With optB86b-vdW, we obtain for ScCo₂Sn (space group #225) a D(E) averaged from about 0.2 eV below to about 0.2 eV above EF of 0.395 states/eV per atom, a mean Fermi speed of 4.010 10⁵ m/s, a spin polarization ratio near the Fermi energy of 76.32 % and a maximum spin magnetic moment on a single atom of 0.625 μ_B. Experimentally, it has an ordered moment of 0.55 μB (for Co, magnetization at 5 K).

With DFT-PBEsol, we obtain for V₂PdN (space group #194) a D(E) averaged from about 0.2 eV below to about 0.2 eV above EF of 0.629 states/eV per atom, a GH of 110.1 GPa, a Young's modulus E in the Hill approximation of 286.3 GPa, an elastic constant C11 of 407.2 GPa, an elastic constant C12 of 151.9 GPa and an elastic constant C13 of 153.4 GPa.

With hybrid DFT (HSE06), we obtain for AuRhIn₂ (space group #123) (at the lattice parameters of IrRhIn₂) a D(E) averaged from about 0.2 eV below to about 0.2 eV above EF of 0.272 states/eV per atom and a mean Fermi speed of 10.31 10⁵ m/s.

Calculations on KSmSe₂ (space group #166) (at 1.5 gigapascals) with PBEsol+U yield a D(E) averaged from about 0.2 eV below to about 0.2 eV above EF of 1.154 states/eV per atom, a mean Fermi speed of 1.401 10⁵ m/s, a spin polarization ratio near the Fermi energy of 69.26 % and a maximum spin magnetic moment on a single atom of 5.315 μ_B.

With DFT (LDA), we obtain for ordered PtSe₁.₅Te₀.₅ (space group #156) (under uniaxial strain of +1% in the [1-100] direction) a D(E) averaged from about 0.2 eV below to about 0.2 eV above EF of 0.320 states/eV per atom.

Calculations on ordered SnS₀.₄Se₀.₄Te₀.₂ (space group #160) (at the lattice parameters of Ge₅S₂Se₂Te) with hybrid DFT (HSE06) yield a D(E) averaged from about 0.2 eV below to about 0.2 eV above EF of 0.115 states/eV per atom.

Calculations on CaTiPt₂Sn (space group #119) (at the lattice parameters of CaTiPt₂Al) with r²SCAN+SOC yield a D(E) averaged from about 0.2 eV below to about 0.2 eV above EF of 0.629 states/eV per atom.

Calculations on BaMg₃ (space group #47) with MS-PBEl yield a D(E) averaged from about 0.2 eV below to about 0.2 eV above EF of 0.790 states/eV per atom.

With DFT (r2SCAN), we obtain for Au₂Pd (space group #139) a D(E) averaged from about 0.2 eV below to about 0.2 eV above EF of 0.270 states/eV per atom, a mean Fermi speed of 9.809 10⁵ m/s, a Drude plasma energy ħω_p averaged over directions of 6.637 eV, a Drude plasma frequency for light polarized in the basal plane of 6.328 eV, an unscreened plasma frequency along c of 7.215 eV and a direction-averaged ρλ of 11.56 10⁻¹⁶ Ω m².

Calculations on CaCo₂SiSb (space group #107) with DFT-PBEsol yield a D(E) averaged from about 0.2 eV below to about 0.2 eV above EF of 0.624 states/eV per atom.

Calculations on TaIr (space group #141) with r²SCAN+rVV10 yield a D(E) averaged from about 0.2 eV below to about 0.2 eV above EF of 0.502 states/eV per atom and a mean Fermi speed of 5.009 10⁵ m/s.

Calculations on TiIn (space group #123) with DFT-PBEsol yield a D(E) averaged from about 0.2 eV below to about 0.2 eV above EF of 0.811 states/eV per atom, a mean Fermi speed of 3.643 10⁵ m/s, a GH of 63.15 GPa, a Young's modulus E in the Hill approximation of 158.9 GPa, an elastic constant C11 of 193.0 GPa and an elastic constant C12 of 56.56 GPa.

Calculations on VPd (space group #51) (under uniaxial strain of -0.75% in the [100] direction) with optPBE-vdW yield a D(E) averaged from about 0.2 eV below to about 0.2 eV above EF of 1.306 states/eV per atom, a mean Fermi speed of 2.623 10⁵ m/s, a total energy per atom referenced to zero strain of 0.606 meV per atom and a uniaxial stress σ (positive in tension) of -1.869 GPa.

With HSE12s, we obtain for MgNi₂Al (space group #123) (under uniaxial strain of +2.25% in the [110] direction) a D(E) averaged from about 0.2 eV below to about 0.2 eV above EF of 0.377 states/eV per atom, a mean Fermi speed of 7.017 10⁵ m/s, a total energy per atom referenced to zero strain of 3.572 meV per atom and a uniaxial stress σ (positive in tension) of 3.198 GPa.

With hybrid DFT (HSE06), we obtain for Sc₂O (space group #141) a D(E) averaged from about 0.2 eV below to about 0.2 eV above EF of 0.297 states/eV per atom.

Calculations on NbRu₂Ge (space group #225) with TM yield a D(E) averaged from about 0.2 eV below to about 0.2 eV above EF of 1.454 states/eV per atom and a mean Fermi speed of 1.829 10⁵ m/s.

Calculations on ScZrNi₂ (space group #123) with hybrid DFT (HSE06) yield a D(E) averaged from about 0.2 eV below to about 0.2 eV above EF of 0.643 states/eV per atom, a mean Fermi speed of 5.046 10⁵ m/s, a GH of 46.27 GPa, a Young's modulus E in the Hill approximation of 122.8 GPa, an elastic constant C11 of 208.5 GPa and an elastic constant C12 of 80.33 GPa.

Calculations on Pd (space group Fm-3m) (+1.2% uniaxial strain along [110]) with hybrid DFT (HSE06) yield a D(E) averaged from about 0.2 eV below to about 0.2 eV above EF of 1.505 states/eV per atom and a mean Fermi speed of 3.736 10⁵ m/s.

With optB88-vdW, we obtain for Sc₂Co₃Ga (space group #166) (under uniaxial strain of -1% in the [1-100] direction) a D(E) averaged from about 0.2 eV below to about 0.2 eV above EF of 1.201 states/eV per atom.

With DFT (r2SCAN), we obtain for GdFe₂ (space group #227) (remark: not the ground state) a D(E) averaged from about 0.2 eV below to about 0.2 eV above EF of 0.932 states/eV per atom, a spin polarization ratio near the Fermi energy of -66.53 % and a maximum spin magnetic moment on a single atom of 6.625 μ_B.

With vdW-DF-cx, we obtain for WRu₂Zn (space group #225) (at 10 gigapascals) a D(E) averaged from about 0.2 eV below to about 0.2 eV above EF of 0.153 states/eV per atom and a mean Fermi speed of 5.332 10⁵ m/s.

With DFT (r2SCAN), we obtain for CrB-type VB (-1.2% equibiaxial strain in (100)) a D(E) averaged from about 0.2 eV below to about 0.2 eV above EF of 0.280 states/eV per atom, a mean Fermi speed of 4.179 10⁵ m/s, a total energy per atom referenced to zero strain of 5.504 meV per atom and a mean biaxial stress (tension positive) of -8.340 GPa.

Calculations on HfMoC₂ (space group #194) with hybrid DFT (HSE06) yield a D(E) averaged from about 0.2 eV below to about 0.2 eV above EF of 0.022 states/eV per atom.

With LDA (VWN), we obtain for VW (space group #227) (+1.5% equibiaxial strain in (111)) a D(E) averaged from about 0.2 eV below to about 0.2 eV above EF of 0.878 states/eV per atom and a mean Fermi speed of 5.232 10⁵ m/s.

Calculations on Y₂ZnIn (space group #123) (under uniaxial strain of +2.4% in the [001] direction) with hybrid DFT (HSE06) yield a D(E) averaged from about 0.2 eV below to about 0.2 eV above EF of 0.540 states/eV per atom, a mean Fermi speed of 4.621 10⁵ m/s, a total energy per atom referenced to zero strain of 3.298 meV per atom and a uniaxial stress σ (positive in tension) of 1.611 GPa.

With WC, we obtain for Y₂C (space group #63) a D(E) averaged from about 0.2 eV below to about 0.2 eV above EF of 0.929 states/eV per atom.

Calculations on Ru₂CuAl (space group #139) (at the lattice parameters of Pt₂CuAl) with DFT (r2SCAN) yield a D(E) averaged from about 0.2 eV below to about 0.2 eV above EF of 1.446 states/eV per atom, a mean Fermi speed of 3.077 10⁵ m/s, a Drude plasma energy ħω_p averaged over directions of 5.841 eV, a Drude plasma frequency for light polarized in the basal plane of 6.038 eV, an unscreened plasma frequency along c of 5.427 eV and a direction-averaged ρλ of 5.669 10⁻¹⁶ Ω m².

Calculations on VW₂ (space group #139) with hybrid DFT (HSE06) yield a D(E) averaged from about 0.2 eV below to about 0.2 eV above EF of 0.390 states/eV per atom and a mean Fermi speed of 7.608 10⁵ m/s.

Calculations on AgSbS (space group #31) with DFT-PBEsol yield a D(E) averaged from about 0.2 eV below to about 0.2 eV above EF of 0.331 states/eV per atom, a GH of 13.40 GPa, a Young's modulus E in the Hill approximation of 37.64 GPa, a ν_VRH of 0.405, a polycrystalline P-wave velocity of 3.607 km s⁻¹ and a S-wave velocity of the polycrystalline material of 1.441 km s⁻¹.

With TM, we obtain for A15 Ta₃Au a D(E) averaged from about 0.2 eV below to about 0.2 eV above EF of 1.435 states/eV per atom.

With HISS, we obtain for Sc₂ZrGa (space group #25) a D(E) averaged from about 0.2 eV below to about 0.2 eV above EF of 0.470 states/eV per atom and a mean Fermi speed of 3.576 10⁵ m/s.

With DFT (r2SCAN), we obtain for AgCu₂SiS₄ (space group #121) a D(E) averaged from about 0.2 eV below to about 0.2 eV above EF of 0.760 states/eV per atom.